Simulation summary

[r2SCAN+U] La₂WO₆ in P2₁2₁2₁: mean atomic volume = 15.4 Å³/atom [measured: La2WO6 (Pmn21): volume 15.04 Å³/atom (298 K, diffraction)]
[r2SCAN] magnesium silicon phosphide in Pna2₁: mean atomic volume = 21.0 Å³/atom [measured: MgSiP2 (I-42d): volume 20.65 Å³/atom (diffraction)]
[r2SCAN+rVV10] lanthanum dibromide in P3̄m1: mean atomic volume = 33.4 Å³/atom [measured: LaBr2 (P63/mmc): volume 33.71 Å³/atom (diffraction)]
[r2SCAN] CuMg₂AlTe₄ in I4̄: mean atomic volume = 30.5 Å³/atom
[r2SCAN+rVV10] HgZnGa₃As₃Se₂ in C2: mean atomic volume = 23.6 Å³/atom
[r2SCAN] Sr₂Ca₂YbC₃P₂ in Pnma: mean atomic volume = 20.3 Å³/atom
[r2SCAN] Ni₃GaSn₂ in P6/mmm: mean atomic volume = 16.1 Å³/atom
[r2SCAN] NaAl₇O₂N₆ in P2/m: mean atomic volume = 11.0 Å³/atom